DFT results

Cd1 F4 Rb2 [I4/mmm], -0.8% biaxial strain in the (001) plane
functional: PBEsol
lowest Γ-point phonon frequency excluding acoustic modes (imaginary reported as negative): 51.72 cm^-1
direction-averaged optical dielectric constant: 2.303
long-wavelength refractive index n_∞ averaged over polarisation directions: 1.518
extraordinary minus ordinary refractive index: -0.005

La2AgAuO6 [Pm]
functional: LDA
volume per atom: 14 A^3/atom

Fe4BiAs [Imma]
functional: r2SCAN
remark: without LO-TO splitting
maximum zone-center phonon frequency (no LO-TO splitting): 294 cm^-1

CsCaInBr2Cl4 [C2]
functional: PET-OMat-S (machine-learned potential)
K_0: 11 GPa

Ba2TiNbO6 [Fm-3m], at 6 GPa
functional: r²SCAN+D3(BJ)-ATM
volume per atom: 13 A^3/atom

Cs2 I3 Rb1 [P-3m1], on the lattice of Cs2RbBr3
functional: sX-LDA
theoretical minimum vertical band gap: 4.627 eV

B2 Fe1 Ru1 Sr1 [I-4m2]
functional: HISS
theoretical E_g: 0.0 eV

chalcostibite copper antimony disulfide, +2.4% uniaxial strain along [100]
functional: TPSSh
theoretical E_g: 1.5 eV
experiment: unstrained CuSbS2 (Pnma): band gap 1.5 eV (approximate)

Al2 Nb1 O8 Ta1 [Immm]
functional: HISS+SOC
theoretical E_g: 4.1 eV

SiSTe [R-3m], +1.5% biaxial strain in the (0001) plane
functional: r²SCAN+D3(BJ)
volume per atom: 23 A^3/atom

CuAgB2S4 [I-4]
functional: PET-MAD-S 1.6+D3(BJ) (machine-learned potential)
modulus of rigidity (Hill average): 45.03 GPa
Young's modulus (Voigt–Reuss–Hill average): 119.3 GPa
highest phonon frequency at q = 0 for the cell used in the calculation: 641.5 cm^-1
Poisson's ratio (Hill): 0.324
longitudinal wave velocity of the polycrystalline aggregate: 6.224 km s⁻¹
polycrystalline transverse sound velocity: 3.174 km s⁻¹

Ag2 As1 Cu1 Se4 [I-4]
functional: SCAN0
volume per atom: 24 A^3/atom

Ga4 Ge3 P4 Si1 [Cm]
functional: HSE06
remark: doubtful
average electron effective mass: 0.27 m₀

In2 S1 Sc2 [R-3m], -1.5% uniaxial strain along [11-20]
functional: r2SCAN
average lateral strain: 0.375 %

Al1 In1 Li2 S1 Se3 [Cm]
functional: PBEsol
enthalpy of formation: -1.0 eV per atom

SrB2PtO6 [R-3], at 8 GPa
functional: revPBE0
theoretical minimum vertical band gap: 5.140 eV

rhombohedral bismuth ferrite, -1.5% uniaxial strain along [0001]
functional: r2SCAN
lowest Γ-point phonon frequency excluding acoustic modes (imaginary reported as negative): 83.54 cm^-1

scandium(III) selenide [Immm], +1% uniaxial strain along [010], other dimensions held
functional: PET-OMat-S (machine-learned potential)
remark: without LO-TO splitting
maximum zone-center phonon frequency (no LO-TO splitting): 267 cm^-1

Al1 Ba1 In3 [I4mm]
functional: HSE06
theoretical E_g: 0.0 eV

Cu1 La1 Te2 [P-421m]
functional: PBEsol
highest phonon frequency at q = 0 for the cell used in the calculation: 161.1 cm^-1

Mo2Rh3Ni [P-6m2]
functional: PBEsol
K_0: 267 GPa

Li2MgZnN2 [R3m], +1.5% shear strain between [11-20] and [1-100]
functional: DSH
theoretical minimum vertical band gap: 3.125 eV

Ba2Mg2TeSe3 [Pm]
functional: r2SCAN
enthalpy of formation: -1.7 eV per atom

B2 LiPd, +3% biaxial strain in the (111) plane
functional: PET-MAD-S 1.6 (machine-learned potential)
elastic strain energy: 10.29 meV per atom
mean in-plane stress σ_∥ (positive = tensile): 4.148 GPa

In1 Pd5 [P-6m2]
functional: PET-MAD-S 1.6 (machine-learned potential)
enthalpy of formation: -0.1 eV per atom

Co1 Cu1 Ni2 [P4/mmm]
functional: HSE06
volume per atom: 11 A^3/atom

Al3 Cu2 Ni1 Y3 [P-62m]
functional: PBEsol
remark: without LO-TO splitting
maximum zone-center phonon frequency (no LO-TO splitting): 293 cm^-1

Ba1 Ga1 Pt1 [P63/mmc], on the lattice of SrPtGa
functional: r2SCAN
ρλ along the c-axis: 16.91 10⁻¹⁶ Ω m²

sodium ozonide [P21]
functional: r2SCAN
electronic DOS in a window of about ±0.2 eV centered on the Fermi energy: 1.145 states/eV per atom

sodium hafnate [C2/c]
functional: SevenNet-l3i5 (machine-learned potential)
remark: without LO-TO splitting
maximum zone-center phonon frequency (no LO-TO splitting): 703 cm^-1

AuZn3 [P63/mmc]
functional: r²SCAN+SOC
volume per atom: 15 A^3/atom
experiment: AuZn3 (Pm-3n): volume 15.43 Å³/atom (diffraction)

Pt2Mo-type VNi2 [Immm]
functional: HSE06
electronic DOS in a window of about ±0.2 eV centered on the Fermi energy: 0.609 states/eV per atom
mean Fermi velocity ⟨v_F⟩: 4.962 10⁵ m/s